Computed values

Crystal, Symmetry, Case, Method, Remark, Result, measured
Co₂Pd₆Ni, "Fmmm, orthorhombic", ε_biax = +1.5% in the (001) plane, GGA-PBEsol, -, volume 13.5 Å3/atom, -
FeIr₂, "P3̄m1, trigonal", 120° spin spiral, DFT-LDA, -, largest atomic spin magnetic moment 1.865 Bohr magnetons, -
FeAg₉Zn₂, "P4/mmm, tetragonal", in the FePd₉Zn₂ lattice, r²SCAN, -, density of states N(E) averaged over approximately EF ± 0.4 eV 0.351 states/eV per atom; electron spin polarization in an energy window around EF -19.15 %; largest atomic spin magnetic moment 3.053 Bohr magnetons, -
In₃BN₂P₂, "P3m1, trigonal", ε_biax = -3.6% in the (0001) plane, PET-OMAD-S (machine-learned potential), -, volume 16.0 Å3/atom, -
In₃GaAl₂N₆, "P1, triclinic", -, PET-MAD-S 1.6 (machine-learned potential), -, "arithmetic mean of the Voigt and Reuss shear moduli 84.04 GPa; VRH-averaged elastic modulus E 215.8 GPa; largest normal-mode wavenumber at the simulation cell's Brillouin-zone center 722.0 1/cm; total energy with respect to the Pm configuration with 50% unlike-atom pairs 0.043 meV per atom; Poisson's ratio (Voigt–Reuss–Hill average) 0.284; theoretical Vickers hardness (Hv, empirical model) 12.69 GPa", -
Ag₂ZnAlTe₄, "Ama2, orthorhombic", -, HSE, -, density of states N(E) averaged over approximately EF ± 0.4 eV 0.295 states/eV per atom, -
C32H22CuN8O4S4, P1, at 4 GPa, rVV10, -, cell parameter a 6.207 Å; lattice constant b 10.04 Å; c 11.39 Å; density ρ 1.914 g/cm^3; average nearest-neighbor distance 1.204 Å; minimum first-shell coordination distance d_min of S 1.726 Å, "C32H22CuN8O4S4 (P1): a = 6.966, b = 10.574, c = 12.026 Å (single crystal, 293 K, single-crystal X-ray diffraction, on the paper's own axes)"
Sc₂TaCo, "Imm2, orthorhombic", ε_biax = -1% in the (010) plane, r2SCAN+rVV10, -, volume 17.7 Å3/atom, -
Li₂Nb₂SeTe₃, "P3m1, trigonal", pressure: 4 GPa, MGGAC, -, theoretical energy gap 0.76 eV, -
MgCu2SiSSe3, Cm, +1.6% biaxial strain in the (001) plane, MS2, -, hole effective mass (harmonic mean over directions) 0.543 m_0, -
sodium yttrium oxide, "R3̄m, rhombohedral", -, r²SCAN, -, volume 13.7 Å3/atom, NaYO2 (C2/c): volume 13.62 Å³/atom (diffraction)
Mg2CdZnTe4, Cm, -0.5% uniaxial strain along [001], r²SCAN, -, electron band mass 0.17 m_0, -
ordered Zr₀.₇₅Ti₀.₂₅O₂, "I4̄2m, tetragonal", -, GGA-PBEsol, doubtful, electron band mass 2.76 m_0, -
carbon ditelluride, "Pbcn, orthorhombic", ε_biax = +1.2% in the (001) plane, HSE06+D3, -, first-shell Te bond distance (max.) 1.895 Å, -
TiTaO4, P21/c, -, MACE-MPA-0 (machine-learned potential), -, arithmetic mean of the Voigt and Reuss shear moduli 66.70 GPa; VRH-averaged elastic modulus E 178.7 GPa; Poisson's ratio (Voigt–Reuss–Hill average) 0.339; longitudinal sound velocity vl (polycrystalline) 6.203 km s⁻¹; polycrystalline transverse sound velocity 3.058 km s⁻¹; θD from elastic constants 454.7 K, -
YFe2CoC, P4/mmm, -, r²SCAN, doubtful: two programs disagree under PBEsol, net magnetic moment μ 1.18 μB/atom, -
Mg₂Cu, "Fm3̄m, cubic", -, PET-OMat-S (machine-learned potential), -, total energy with respect to the P3̄m1 structure -51.69 meV per atom, -
Hf₃SnS₅Te₃, "P3m1, trigonal", -, rev-vdW-DF2, -, density of states N(E) averaged over approximately EF ± 0.4 eV 0.316 states/eV per atom, -
L10 VIr, "P4/mmm, tetragonal", -, r²SCAN, -, C13 222.5 GPa; C33 452.8 GPa; C44 157.3 GPa; Poisson's ratio (Voigt–Reuss–Hill average) 0.309; longitudinal sound velocity vl (polycrystalline) 5.637 km s⁻¹; polycrystalline transverse sound velocity 2.965 km s⁻¹, -
MgHgCd2Te4, R3m, -, HSE, -, density ρ 5.703 g/cm^3; average nearest-neighbor distance 2.826 Å; cell parameter a 4.629 Å; c 45.20 Å; mean distance d_avg of the 4 nearest atoms from the Cd site 2.839 Å, -
CeNiAl, "P6̄2m, hexagonal", -, r²SCAN, -, theoretical energy gap 0.00 eV, -
CaLi2SiTe4, I-42m, -, GGA-PBEsol, -, θD from elastic constants 166.0 K, -
tungsten(VI) chloride, "R3̄, rhombohedral", pressure: 4.5 GPa, HSE06+D3, -, theoretical minimum direct energy gap 2.334 eV; hole effective mass (harmonic mean over directions) 0.732 m_0, -
Cs₂TlAlCl₆, "Fm3̄m, cubic", "(111) plane strained biaxially by +1.5%, remaining dimensions unchanged", TASK, -, hole effective mass (harmonic mean over directions) 1.693 m_0, -